PBEsol gives Pb7S3SeTe3 in R3m, #160 (remark: doubtful: the gap is so narrow that the bands may be inverted) an average electron effective mass of 0.15 m₀. PBEsol gives WRu2Ni3Al4 in P4mm (+2% uniaxial strain along [110]) a mean atomic volume of 12.7 Å3/atom. r2SCAN gives C11b MoGe2 (under uniaxial strain of -0.8% in the [110] direction) a mean atomic volume of 15.0 Å3/atom. In the lab, unstrained MoGe2 (Pnma) shows a volume of 15.65 Å³/atom (diffraction). LDA gives BaCaO2 in P4/mmm a compression modulus of 99 GPa. r2SCAN predicts that NiB4 in R-3m, #166 has an average DOS within approximately ±0.2 eV of the Fermi level of 0.159 states/eV per atom. r2SCAN predicts that Ru4Pt3 in I4/mmm has a cell length a of 2.711 Å, a unit-cell parameter c of 27.26 Å, a crystal density of 16.40 g/cm^3 and a nearest-neighbor distance averaged over all atoms of 2.644 Å. SevenNet-l3i5 (machine-learned potential) gives TaCo2 in Fd-3m, #227 (under uniaxial strain of -3% in the [111] direction) a strain energy of 9.988 meV/atom and a stress along the uniaxial loading direction (positive for tension) of -8.484 GPa. r2SCAN+D3(BJ) gives ordered BiSbS1.5Te1.5 in P2/m, #10 a calculated minimum direct energy gap of 0.210 eV. PET-OMat-S (machine-learned potential) predicts that Mo4Pd5Pt3 in C2, #5 has an E_f of -0.23 eV/atom. HSE06 predicts that InB3NP3 in Pm, #6 (pressure: 12 GPa) has a calculated band gap of 0.00 eV. r2SCANh gives ordered Hf0.8Zr0.2SSe in P3m1, #156 a calculated band gap of 1.13 eV. HSE06 predicts that NaSnF2I in P21/m, #11 has an E_f of -1.99 eV/atom.